Q: What does r2SCAN+rVV10 give for KAg2VS4 (P2)?
A: The ΔHf is -0.76 eV per atom.

Task: estimate the DFT-r2SCAN result for MnRuP (P4/nmm, No. 129).
Answer: density 7.11 g cm⁻³, decomposition energy (negative if stable) 85 meV per atom, cohesive energy per atom 4.88 eV per atom and D(EF) 0.41 per eV per atom

Q: What does r2SCANh give for Bi₂SeS₂ (P3̄m1, No. 164)?
A: The total magnetic moment per atom is 0.00 μB/atom.

Task: estimate the DFT-PBE result for K₃BO₃ (Cmcm, No. 63).
Answer: volume 19.7 Å3/atom

Q: What does DFT-r2SCAN give for SrCo₂H₇ (Cmmm, No. 65)?
A: The largest site-resolved magnetic moment is 1.30 Bohr magnetons, the saturation magnetisation μ_0M_s is 0.00 T, the spin polarization ratio at the Fermi energy (absolute value) is 0.0 % and the E(lowest non-FM order) − E(FM) is -39 meV per magnetic atom.

Q: What does DFT-r2SCAN give for Li₇N₂F (R3m, No. 160)?
A: The density is 1.72 g cm⁻³, the decomposition energy (negative if stable) is 74 meV per atom and the cohesive energy per atom is 3.07 eV per atom.

Task: estimate the DFT-r2SCAN result for SnTa₃S₆ (P6₃/mcm, No. 193).
Answer: density 6.70 g cm⁻³, decomposition energy (negative if stable) -39 meV per atom, cohesive energy per atom 5.62 eV per atom and D(EF) 0.25 per eV per atom

Q: What does DFT-HSE06 give for K₂LiYBi₂ (Ibam, No. 72)?
A: The computed bandgap is 1.30 eV.

Q: What does DFT-PBE give for SrOs₄B₄ (P4₂/n, No. 86)?
A: The volume is 13.1 Å3/atom.

Task: estimate the DFT-HSE06 result for CsLiTeO₄ (I4̄, No. 82).
Answer: volume 20.8 Å3/atom

Q: What does DFT-r2SCAN give for Pa₂USn (I4/mcm, No. 140)?
A: The density is 14.09 g cm⁻³, the decomposition energy (negative if stable) is 29 meV per atom, the cohesive energy per atom is 5.53 eV per atom and the D(EF) is 1.40 per eV per atom.

Task: estimate the DFT-HSE06 result for NbS₂IBr (P1̄, No. 2).
Answer: computed minimum direct band gap 2.30 eV

Q: What does r2SCAN+rVV10 give for NiMnO₂(OH)₂ (C2/m, No. 12)?
A: The shear modulus is 45 GPa and the Young's modulus is 121 GPa.

Task: estimate the r2SCANh result for NaLiSiF₆ (P312, No. 149).
Answer: volume 11.1 Å3/atom

Task: estimate the DFT-r2SCAN result for TaVRe₂ (Fm3̄m, No. 225).
Answer: density 16.66 g cm⁻³, decomposition energy (negative if stable) 62 meV per atom, cohesive energy per atom 7.34 eV per atom and D(EF) 0.27 per eV per atom

Task: estimate the DFT-r2SCAN result for Ni₃AgAs₂Se₂ (P3̄m1, No. 164) (no spin).
Answer: ΔHf -0.24 eV per atom

Q: What does DFT-r2SCAN give for alpha-PbF₂ (Pnma, No. 62)?
A: The r2SCAN phonon-mode CTE compensation ratio −α_neg/α_pos at room temperature is 0.0 %.

Q: What does DFT-PBE give for GdMgAu₂ (Fm3̄m, No. 225)?
A: The total magnetic moment per atom is 0.00 μB/atom.

Q: What does r2SCAN linear response, Monte Carlo give for AcCuO₃ (Pm3̄m, No. 221)?
A: The T_N (linear response) is 546 K.

Q: What does r2SCAN+rVV10 give for V₂OTe₂ (I4/mmm, No. 139)?
A: The largest site-resolved magnetic moment is 1.27 Bohr magnetons, the saturation magnetisation μ_0M_s is 0.00 T, the spin polarization ratio at the Fermi energy (absolute value) is 0.0 % and the E(lowest non-FM order) − E(FM) is -58 meV per magnetic atom.

Q: What does DFT-r2SCAN give for CuFeO(AsO₄) (Pnnm, No. 58)?
A: The largest site-resolved magnetic moment is 3.61 Bohr magnetons, the saturation magnetisation μ_0M_s is 0.00 T and the E(lowest non-FM order) − E(FM) is -20 meV per magnetic atom.

Q: What does r2SCANh give for SrMgCdP₂ (P3m1, No. 156)?
A: The computed bandgap is 2.08 eV.

Task: estimate the DFT-PBE result for Tl2SiBr6 (Fm-3m).
Answer: volume 31.8 Å3/atom

Q: What does r2SCAN+U give for double perovskite Ba₂MnMoO₆?
A: The largest site-resolved magnetic moment is 4.22 Bohr magnetons, the saturation magnetisation μ_0M_s is 0.00 T and the E(lowest non-FM order) − E(FM) is -12 meV per magnetic atom.
In experiments on Ba2MnMoO6 (Fm-3m), the ordered moment is 4.04 μB (cubic rock-salt-ordered double perovskite, powder, for Mn, neutron diffraction).

Task: estimate the DFT-r2SCAN result for LiRh2Bi (Fm-3m).
Answer: total magnetic moment per atom 0.00 μB/atom

Q: What does DFT-r2SCAN give for scheelite CaWO₄?
A: The high-frequency dielectric constant ε∞ (r2SCAN) is 3.61.
Experimentally, it has an electronic permittivity of 3.65 (scheelite, in the basal plane).

Task: estimate the r2SCAN+rVV10 result for TeSe₂ (C2, No. 5).
Answer: density 5.49 g cm⁻³, decomposition energy (negative if stable) -5 meV per atom and cohesive energy per atom 2.65 eV per atom

Task: estimate the DFT-r2SCAN result for Pa₂Rh₆B (P4/mmm, No. 123).
Answer: total magnetic moment per atom 0.00 μB/atom

Q: What does DFT-PBE give for Zr₂BeCdAl₂ (Cmcm, No. 63)?
A: The computed bandgap is 0.00 eV.

Q: What does r2SCANh give for HgSO₄ (C2/c, No. 15)?
A: The volume is 13.5 Å3/atom.
As measured, HgSO4 (Pmn21) has a volume of 12.65 Å³/atom (diffraction).

Q: What does DFT-r2SCAN give for LuMgTl (P6̄2m, No. 189)?
A: The ΔHf is -0.34 eV per atom.

Q: What does DFT-HSE06 give for Cs2Cu4ClF11 (C2)?
A: The computed minimum direct band gap is 2.11 eV and the density is 4.36 g cm⁻³.